DFT results

When BiGe2SbTe5 (Cm) is calculated with HSE06 hybrid DFT, the average electron effective mass is 0.09 m_e.

When CaGeNiSn2 (I4mm) is calculated with WC, the density of states within about 0.2 eV of the Fermi energy is 0.287 states/eV per atom.

We ran DFT (PBEsol) on Al2InN3 (P-3m1) (at 9 GPa) and found that its computed energy band gap is 2.7 eV.

When CdCu4Sc (F-43m) is calculated with TM, the V/N is 14 Å³ per atom.

When MoS2Te2Ti (P3m1) is calculated with vdW-DF-cx, the density of states within about 0.2 eV of the Fermi energy is 0.439 states/eV per atom.

When Au2O5Sc2Se2Sr3 (I4/mmm) is calculated with DFT (PBEsol), the V/N is 17 Å³ per atom.

When Pt2ScZn3 (P6/mmm) (-0.5% biaxial strain in the (0001) plane) is calculated with r2SCAN meta-GGA, the density of states within about 0.2 eV of the Fermi energy is 0.526 states/eV per atom, the ΔE vs. the undeformed cell is 0.588 meV per atom and the average in-plane stress (tensile positive) is -1.252 GPa.

We ran PET-OMAD-S (machine-learned potential) on SiC (I212121) and found that its V/N is 11 Å³ per atom. Experiment gives SiC (R3m) a volume of 10.33 Å³/atom (diffraction).

We ran r2SCAN meta-GGA on As2GeO5 (Cmc21) and found that its static k value is 9.

We ran DFT (PBEsol) on In3AsSb2 (Imm2) (remark: without LO-TO splitting) and found that its highest Γ-point phonon frequency is 208 cm^-1.

We ran r2SCAN meta-GGA on Re4S4Te3Se (R3m) (-0.5% biaxial strain in the (0001) plane) and found that its a-axis length is 7.007 angstrom, its unit-cell parameter c is 17.68 angstrom, its ρ_calc is 8.848 g cm⁻³, its mean distance to the closest neighbouring atom is 2.470 angstrom, its minimum first-shell distance around Te is 2.798 angstrom and its d_max from Te to its first coordination shell is 2.804 angstrom.

We ran DFT (PBEsol) on NaLi2Sb (R3m) and found that its modulus of rigidity (Hill average) is 14.00 GPa, its Hill-averaged Young's modulus is 33.57 GPa, its elastic constant C11 is 66.29 GPa, its elastic constant C12 is 11.83 GPa and its elastic constant C13 is 2.45 GPa.

When CuBO2 (C2/m) is calculated with MACE-MPA-0 (machine-learned potential), the V/N is 12 Å³ per atom.

We ran r2SCAN+rVV10 on CSc6Sn2 (P-3m1) and found that its E_form is -0.7 eV/atom.

We ran PET-OMAD-S (machine-learned potential) on Mg2Pb2SSe3 (P3m1) and found that its V/N is 31 Å³ per atom.

We ran r2SCAN+D3(BJ) on S2SnTe2Zr (Cm) and found that its density of states within about 0.2 eV of the Fermi energy is 0.180 states/eV per atom.